tungsten zinc silicide (WZnSi₂) (I4̄m2), lattice fixed to that of WZnAl₂ by DFT-PBEsol (remark: doubtful: the smearing may have much effect on the result) => C11 127.1 GPa, C12 241.8 GPa
silver hafnium niobium carbide (AgHfNbC) (P2/m) by DFT-r2SCAN => Debye temperature from elastic constants 388.4 K
SrAuO2 (C2/m), -1% uniaxial strain along [010] by WC => theoretical direct gap Eg,dir 1.571 eV
intermetallic TiFe₂In (P4/mmm) by DFT-HSE06 (remark: doubtful) => density of states within about 0.2 eV of the Fermi energy 0.339 states/eV per atom, spin polarisation of the electronic states near the Fermi level -40.39 %, largest single-site spin moment (m_max) 2.935 Bohr magnetons
gallium aluminum indium nitride (Ga₄AlInN₆) (R3) by DFT-PBEsol => polycrystalline shear wave velocity 4.052 km/s, Debye temperature from elastic constants 589.4 K
C₅₁H₃₃Cl₃O₄S₄ (P1) by HSE06+D3 => distance from carbon to the furthest atom in its first coordination sphere 1.537 angstrom
intermetallic FeRuPt₄Ni₄ (P4mm) by DFT-r2SCAN => net spin moment 0.8 μB per atom
ordered Mg₀.₅Cd₀.₅S₀.₅Se₀.₅ (R3m), under uniaxial strain of +1.5% in the [0001] direction, other dimensions fixed by DFT-HSE06 => theoretical electronic band gap 2.1 eV
gallium tantalate (P1) by DFT-PBEsol => CBM effective mass 1.41 m0
KOsAlH6 (P312) by MACE-MPA-0 (machine-learned potential) => volume per atom 12 A^3/atom
intermetallic AgRu₇ (Fm3̄m) by revTPSS (remark: doubtful) => density of states within about 0.2 eV of the Fermi energy 1.245 states/eV per atom
WGaCl6 (F-43m) by DFT-r2SCAN => theoretical electronic band gap 0.0 eV
cesium tin telluride (CsSnTe₂) (I4/mcm) by vdW-DF-cx => volume per atom 39 A^3/atom
ordered Zr₀.₅Ti₁.₅B (Cm) by OFR2 => density of states within about 0.4 eV of the Fermi energy 0.822 states/eV per atom
MgHfNi4 (F-43m), -1.2% biaxial strain in the (001) plane by optB86b-vdW => density of states within about 0.2 eV of the Fermi energy 0.691 states/eV per atom, total energy per atom referenced to zero strain 2.823 meV atom⁻¹, direction-averaged in-plane stress σip (positive for tension) -2.923 GPa
potassium hexafluorophosphate (R3̄), +3.6% shear deformation between [0001] and [112̄0] by DFT-PBEsol => theoretical direct gap Eg,dir 7.270 eV
W₂Si₃C₅ (Imm2) by DFT-r2SCAN => heat of formation 0.3 eV atom⁻¹
chromium(II) oxide (P4₂/mmc) by DFT (LDA) => volume per atom 10 A^3/atom
KBa2BiO5 (Immm), -0.5% biaxial strain in the (010) plane by DFT (LDA) (remark: doubtful) => directionally averaged hole effective mass (harmonic mean) 1.720 m0
zirconium tin platinum sulfide (ZrSnPtS₆) (P3m1) by MVS => directionally averaged hole effective mass (harmonic mean) 1.899 m0
rhodium tin telluride (RhSnTe) (P2₁/c) by DFT-r2SCAN => volume per atom 23 A^3/atom
gallium antimonate (Pnc2) by PET-OMat-S (machine-learned potential) (remark: without LO-TO splitting) => ω_max(Γ) 731 cm-1
CClN (P4/nmm) by PET-MAD-S 1.6+D3(BJ) (machine-learned potential) => volume per atom 21 A^3/atom; vs expt.: CClN (Pmmn): volume 21.63 Å³/atom (diffraction)
intermetallic AuSn₂Bi (P4/mmm) by DFT-PBEsol => volume per atom 25 A^3/atom
Fe5Si (P-3m1) by MACE-MPA-0 (machine-learned potential) => heat of formation -0.2 eV atom⁻¹
intermetallic MgIrRhAl (F4̄3m), biaxially strained by +1% in the (001) plane by PBEsol+DMFT => largest screened d-shell local moment in the paramagnetic phase 0.017 Bohr magnetons, largest instantaneous d-shell magnetic moment 1.079 Bohr magnetons, quasiparticle mass enhancement 1/Z 1.040
Al₆PSb₅ (Pmmm), at 1.5 gigapascals by BEEF-vdW => density of states within about 0.4 eV of the Fermi energy 0.487 states/eV per atom
K₂ZnGeSe₄ (P4/nbm), lattice fixed to that of Rb₂ZnGeSe₄ by DFT-HSE06 => theoretical direct gap Eg,dir 2.454 eV
Cu₂SiSe₃ (Cc), biaxially strained by +1.5% in the (010) plane by B3LYP => theoretical electronic band gap 1.6 eV
molybdenum palladium nickel silicide (Mo₂PdNiSi₂) (F4̄3m) by DFT-r2SCAN => net spin moment 0.4 μB per atom
intermetallic NiAuPd₃In (P6̄m2) by DFT-r2SCAN => volume per atom 16 A^3/atom
lead barysilite (Pb₃Si₂O₇) by SevenNet-0 (machine-learned potential) => heat of formation -2.0 eV atom⁻¹